Benchmark for LiCu3TiS4 (P-43m)

Lattice constant a: calculated: PBE0 5.517 Å; LAK 5.56 Å; DFT (PBEsol) 5.419 Å; rVV10 5.516 Å; revPBE 5.576 Å; DFT (PBE) 5.514 Å; DFT (LDA) 5.349 Å; hybrid DFT (HSE06) 5.519 Å; r2SCAN0 5.498 Å; HSEsol 5.451 Å; r2SCAN+D4 5.446 Å; r2SCAN+D3 5.427 Å; DFT (r2SCAN) 5.475 Å; RPBE 5.595 Å | experiment: 5.506 Å (single crystal, 293 K, single-crystal X-ray diffraction)
Band gap: calculated: PBEsol+DMFT at 600 K with a fixed double counting, paramagnetic, on the r2SCAN structure 1.50 eV; r2SCANh 2.41 eV; r2SCAN+rVV10 1.71 eV; PBEsol with ACBN0's U's, on the r2SCAN structure 1.92 eV; PBE0 3.33 eV; hybrid DFT (HSE06) 2.58 eV; DFT (PBEsol) 1.54 eV; DFT (PBE) 1.54 eV; CAM-B3LYP, on the r2SCAN structure 5.36 eV; SCAN 1.75 eV; DFT (LDA) 1.53 eV; mBJ, on the r2SCAN structure 1.67 eV; RPBE 1.54 eV; PBE0, on the r2SCAN structure 3.30 eV | experiment: 2.23 eV (powder, diffuse reflectance)